Simulation summary

DFT (LDA) gives a neutral Co-on-Zr antisite defect (Co_{Zr}) in Co1 Ni3 Si4 Zr2 (P-4m2) (supercell size: 40 atoms) an electronic DOS in a window of about ±0.4 eV centered on the Fermi energy of 0.549 states/eV per atom.
PET-OMat-S (machine-learned potential) predicts that a (010)-oriented Ag1 Cl6 Cr1 Tl2 surface (C2/m) (film 13.8 angstroms in thickness) has a surface energy per unit area of 0.12 J/m².
hybrid DFT (HSE06) predicts that substitutional Se on the Cd site (Se_{Cd}) in stannite Cu2CdSnTe4 (1/4 substitution) has a computed widest gap in the density of states around E_F of 0.854 eV and a computed HOMO-LUMO energy gap ΔE_HL of 0.854 eV.
DFT (r2SCAN) gives the neutral P vacancy (V_{P}) (7-fold site) in Ca3 Cu2 Mg2 P4 (P-3m1) (supercell size: 33 atoms) an avg. 1NN radial relaxation around the defect (+ outward, − inward) of -0.004 Å and a maximum displacement of a host atom from its unrelaxed position of 0.199 Å.
EAM (force field) predicts that a (110)-oriented Fe1 Ta5 surface (P4/mmm) (film 9.0 angstroms in thickness) has a surface energy per unit area of 2.05 J/m².
DFT (r2SCAN) predicts that the neutral B vacancy (V_{B}) in Al1 B1 N2 (P3m1) (relative to the pure elements, supercell of 36 atoms) has an E_form of 6.34 eV.
hybrid DFT (HSE06) predicts that Mo9 Nb2 Ta1 (Immm) has a computed E_gap of 0.00 eV.
HSE06+D3 gives a sheet of I6 Li2 Se1 (R-3) (thickness of 3 layers) a nearest-neighbor distance averaged over all atoms of 2.822 Å, a z_max − z_min of the atomic positions of 16.86 Å and an average spacing between neighboring layers of 6.794 Å.
HSEsol predicts that a (001)-oriented Au1 Ga1 Te3 surface (P-1) (film 12.5 angstroms in thickness) (remark: doubtful: it includes the strain energy of another functional's geometry) has a surface energy per unit area of 0.32 J/m².
mTASK gives the (110) surface of cotunnite (PbCl2) (Pnma) (5.4 Å film) an electron affinity of 1.63 eV.
DFT (r2SCAN) predicts that a neutral Ni vacancy in NiCu (P63/mmc) (36-atom cell) (remark: doubtful) has an electronic DOS in a window of about ±0.4 eV centered on the Fermi energy of 0.947 states/eV per atom and a total magnetization of the cell of 5.924 Bohr magnetons.
HISS predicts that substitutional vanadium on the Nb site in Nb3 O6 Zr1 (R-3) (1/12 substitution) has a computed widest gap in the density of states around E_F of 2.398 eV and a computed HOMO-LUMO energy gap ΔE_HL of 2.398 eV.
hybrid DFT (HSE06) gives Ge1 Sr4 Zn3 (Pmm2) an electronic DOS in a window of about ±0.4 eV centered on the Fermi energy of 0.581 states/eV per atom.
DFT (r2SCAN) predicts that half-Heusler LuPtSb has a computed HOMO-LUMO energy gap ΔE_HL of 0.133 eV.
DFT (r2SCAN) predicts that a (001)-oriented rocksalt CrN surface (Fm-3m) (film 6.1 angstroms in thickness) (remark: not the ground state) has a computed E_gap of 0.00 eV.
DFT (r2SCAN) gives InGa4N5 (P1) a V/N of 12.2 Å^3/atom.
hybrid DFT (HSE06) gives a (110)-oriented chalcopyrite ZnSiSb2 surface (film 6.4 angstroms in thickness) a computed E_gap of 0.31 eV.
DFT (PBEsol) predicts that neutral O in an interstitial position (O_{i}) in Au6 Sr2 Zn3 (R-3c) (supercell size: 44 atoms) has an electronic DOS in a window of about ±0.4 eV centered on the Fermi energy of 0.338 states/eV per atom.
r²SCAN+rVV10 gives substitutional Se on the Te site (Se_{Te}) in O3 Sr1 Te1 (P21/c) (1/8 substitution) (remark: doubtful: it includes the strain energy of another functional's geometry) a substitutional energy of 0.34 eV.
DFT (r2SCAN) predicts that the neutral Se vacancy (V_{Se}) in cubic RuSe2 (supercell size: 24 atoms) has a computed widest gap in the density of states around E_F of 0.370 eV and a computed HOMO-LUMO energy gap ΔE_HL of 0.370 eV. When undoped RuSe2 (Pa-3) is measured, the band gap is 0.76 eV (single crystal, optical absorption).
rev-vdW-DF2 gives In1 Mg2 Nb1 (P4/mmm) an electronic DOS in a window of about ±0.4 eV centered on the Fermi energy of 0.383 states/eV per atom.
hybrid DFT (HSE06) predicts that a (010)-oriented C2 Ca2 Ni1 surface (P-3m1) (film 6.6 angstroms in thickness) has a computed E_gap of 0.00 eV.
DFT (r2SCAN) predicts that Ge2 Si2 Y3 (C2/m) has a computed E_gap of 0.00 eV.
r²SCAN+D3(BJ)-ATM predicts that a (11-20)-oriented Mg1 Sc2 Se1 surface (R-3m) (film 9.0 angstroms in thickness) has an electron work function of 3.19 eV.
DFT (r2SCAN) predicts that V substituting for Al (11-fold site) in Pt2Al3 (P-3m1) (1 in 27) (remark: doubtful) has a total magnetization of the cell of 2.08 Bohr magnetons and a maximum local spin moment of 1.899 Bohr magnetons.
BEEF-vdW predicts that a sheet of O4 Sn3 Zn1 (Amm2) (thickness of 3 layers) has a harmonic mean of the directional hole effective masses of 0.904 m0.
DFT (r2SCAN) predicts that the (010) surface of Mg2Pd3Zn4 (C2/m) (7.8 Å film) has an electron work function of 4.07 eV.
hybrid DFT (HSE06) predicts that substitutional Hg on the Cu site (Hg_{Cu}) (site 2 of 3) in ordered CuGa0.5Al0.5O2 (Imm2) (1/8 substitution) has a computed widest gap in the density of states around E_F of 0.925 eV, a computed HOMO-LUMO energy gap ΔE_HL of 0.767 eV, a total magnetization of the cell of 1 Bohr magnetons and a maximum local spin moment of 0.182 Bohr magnetons. Experimentally, undoped CuGa0.5Al0.5O2 (alloy, R-3m) has a band gap of 2.84 eV (optical absorption).
DFT (PBEsol) gives substitutional Nb on the In site (Nb_{In}) in corundum-type In2S3 (1/12 substitution) (remark: doubtful) a substitutional energy of -0.54 eV.
LAK predicts that ordered Ga0.375Al0.625P0.5As0.5 (R3m) has a computed widest gap in the density of states around E_F of 1.748 eV and a computed HOMO-LUMO energy gap ΔE_HL of 1.748 eV.
SCAN+rVV10 gives a (110)-oriented Pt1 Ta1 surface (P4/nmm) (film 7.1 angstroms in thickness) (remark: doubtful: it includes the strain energy of another functional's geometry) a surface energy per unit area of 2.37 J/m².
DFT (r2SCAN) predicts that the neutral Pd vacancy (V_{Pd}) (9-fold site) in Pd2 Si1 (P4/nmm) (24-atom cell, Si-rich growth conditions) has an E_form of 1.04 eV.